DFT results

K2Li2HfTe4 in C222 was studied in PET-OMat-S+D3(BJ) (machine-learned potential), where its volume per atom equals 32.1 Å^3/atom.
ScAu4Zn3 in P4/mmm was studied in AM05, where its volume per atom equals 16.1 Å^3/atom.
Within optB88-vdW, Ba2Ag2SeTeF2 in P4mm (+3% isotropic strain within the (100) plane) is found to have a volume per atom of 25.4 Å^3/atom.
Within r2SCAN+D3(BJ)-ATM+SOC, HfTiCSb in P-6m2 is found to have a volume per atom of 16.0 Å^3/atom.
Within r2SCAN+rVV10, Pb2HgSeTe2 in Imm2 is found to have a volume per atom of 30.2 Å^3/atom.
Sn3Ge2 in Imm2 was studied in DFT-r2SCAN, where its volume per atom equals 30.1 Å^3/atom.
Within r2SCAN+rVV10+SOC, Mg2Pb2SnS5 in R3m ([0001] axis strained uniaxially by +1.2%) is found to have a volume per atom of 22.4 Å^3/atom.
CdAs2 in I4122 (+1.6% uniaxial strain along [001]) was studied in DFT-PBEsol, where its volume per atom equals 24.6 Å^3/atom.
HfAuCu in P4/nmm was studied in HSE12+SOC, where its volume per atom equals 16.8 Å^3/atom.
Within DFT (LDA), Cd2Hg2SeTe3 in R3m is found to have a volume per atom of 32.2 Å^3/atom.
SeS in P1 (+1.5% biaxial strain in the (010) plane) was studied in r2SCAN+D3(BJ) (remark: doubtful: it relaxed to a cell whose proportions differ from the given one's by over 8%), where its volume per atom equals 26.1 Å^3/atom.
stannite Cu2ZnGeSe4 in I-42m (-1% isotropic strain within the (001) plane) was studied in DFT-r2SCAN, where its volume per atom equals 21.6 Å^3/atom. In experiments on unstrained Cu2ZnGeSe4 (I-42m), the volume is 21.73 Å³/atom (diffraction).